DFT results

| Crystal | Space group | Case | experimental value | Functional | Remark | Result |
|---|---|---|---|---|---|---|
| Ta₂Co | No. 140 | - | - | LDA | - | R at 589 nm 59.04 %; refractive index n (λ = 589 nm) 3.332; optical constant k at λ = 589 nm 3.711; refractive index n (λ = 193 nm) 1.475; optical constant k at λ = 193 nm 2.451 |
| Nb2Mo5W5 | P2/c | 2 + 2 superlattice | - | PBEsol | - | E_f -0.1 eV atom⁻¹ |
| WMoRuRh | No. 99 | 1/1 superlattice | - | PET-OMat-S (machine-learned potential) | - | Voigt–Reuss–Hill shear modulus 129.0 GPa; VRH Young's modulus 333.6 GPa; highest Gamma-point phonon wavenumber of the calculated cell 206.9 cm-1; Poisson's ratio from the Hill-averaged bulk and shear moduli 0.293; longitudinal sound velocity v_l (polycrystalline) 5.719 km/s; polycrystalline shear wave velocity 3.092 km/s |
| PtGe₂ | No. 225 | - | - | SCAN | doubtful: it includes the strain energy of another functional's geometry | E_f -0.5 eV atom⁻¹ |
| Sr₃CaCuAgSb₂ | No. 6 | 2/2 superlattice | - | MACE-MPA-0 (machine-learned potential) | - | mean atomic volume 30 Å^3/atom |
| AgInTe₂ | No. 31 | - | AgInTe2 (I-42d): volume = 33.02 Å³/atom (diffraction) | optB88-vdW | - | mean atomic volume 36 Å^3/atom |
| LaBr2I | P21/m | - | - | MACE-MPA-0 (machine-learned potential) | - | mean atomic volume 35 Å^3/atom |
| BaSrS6 | C2 | 1 + 1 superlattice | - | LDA | - | calculated E_g 1.0 eV |
| TiMoCN | No. 164 | - | - | PET-OMat-S (machine-learned potential) | - | elastic stiffness c44 133.1 GPa; highest Gamma-point phonon wavenumber of the calculated cell 701.0 cm-1; Poisson's ratio from the Hill-averaged bulk and shear moduli 0.269; longitudinal sound velocity v_l (polycrystalline) 8.296 km/s; polycrystalline shear wave velocity 4.667 km/s; Debye temperature from elastic constants 712.8 K |
| CsNaZn₂AsP | No. 99 | 1/1 superlattice | - | HSE06 | - | mean atomic volume 26 Å^3/atom |
| L11 PtAg | No. 166 | - | - | vdW-DF-C09 | - | density of states within about 0.4 eV of the Fermi energy 0.442 states/eV per atom |
| Mn₂FeIr₂CoAlGa | No. 115 | 2/2 superlattice | - | r²SCAN | - | maximum atom-resolved spin moment 3.514 μB |
| Ni₂SnTe₂ | - | atomically thin sheet, bilayer, 180° twist, Te on top of Te | - | HSE06+D3(BJ) | - | calculated E_g 0.0 eV |
| BaCaSi₄ | No. 191 | 1/1 superlattice | - | HSE06 | - | density of states within about 0.4 eV of the Fermi energy 0.396 states/eV per atom |
| BaSrRuNbO₆ | No. 216 | 1/1 superlattice | - | r²SCAN | - | density of states within about 0.4 eV of the Fermi energy 0.261 states/eV per atom; spin polarization around the Fermi energy -86.45 %; maximum atom-resolved spin moment 0.794 μB |
| tetragonal GeP | No. 107 | - | GeP (C2/m): volume = 20.75 Å³/atom (90 K, diffraction) | PBEsol | - | mean atomic volume 18 Å^3/atom |
| Ti₂HfTaC₂N₂ | No. 8 | 1/1 superlattice | - | PET-OMAD-S (machine-learned potential) | - | Voigt–Reuss–Hill shear modulus 167.7 GPa; VRH Young's modulus 414.7 GPa; highest Gamma-point phonon wavenumber of the calculated cell 685.9 cm-1; Poisson's ratio from the Hill-averaged bulk and shear moduli 0.237; longitudinal sound velocity v_l (polycrystalline) 6.944 km/s; polycrystalline shear wave velocity 4.078 km/s |
| TiHfCN | No. 12 | - | - | HSE06 | - | calculated E_g 0.0 eV |
| Al2SeS | Cmmm | 1 + 1 superlattice | - | RPA@r2SCAN | - | E_f -0.9 eV atom⁻¹ |
| Pd₂AgAl | No. 123 | - | - | r2SCAN+D3(BJ)-ATM | - | E_f -0.6 eV atom⁻¹ |
| TaCo₃ | No. 139 | - | - | PBEsol | - | E_f -0.2 eV atom⁻¹ |
| ZrTiMn₂Co₂ | No. 44 | 1/1 superlattice | - | PBEsol | - | E_f -0.3 eV atom⁻¹ |
| BaCaMg₄Sb₄ | No. 67 | 2/2 superlattice | - | r²SCAN | - | mean atomic volume 30 Å^3/atom |
| Co₄ZrTiSi₄ | No. 123 | 1/1 superlattice | - | PBEsol | - | density of states within about 0.4 eV of the Fermi energy 0.606 states/eV per atom |